DFT results

rock-salt lead selenide, neutral F_i defect, 32-atom host supercell
functional: DFT-r2SCAN
displacement d_max of the most displaced host atom: 0.276 Å

zinc cadmium selenide (Zn3CdSe4) in P-43m, No. 215
functional: DFT (LDA)
theoretical band-gap energy: 0.76 eV
measured: Zn3CdSe4 (alloy, F-43m): band gap 2.46 eV (film, 15 K, photoluminescence)

cadmium zinc telluride (CdZnTe2) in R3m, No. 160, neutral V_Te defect (next to 3 Cd and 1 Zn), 28 atoms per supercell, pure elements as reference
functional: SevenNet-l3i5 (machine-learned potential)
ΔEf: 2.01 eV

BaZnPF(100) surface in P4/nmm, No. 129, 6.3 Å thick film
functional: HSE06@PBE
electron affinity: 2.70 eV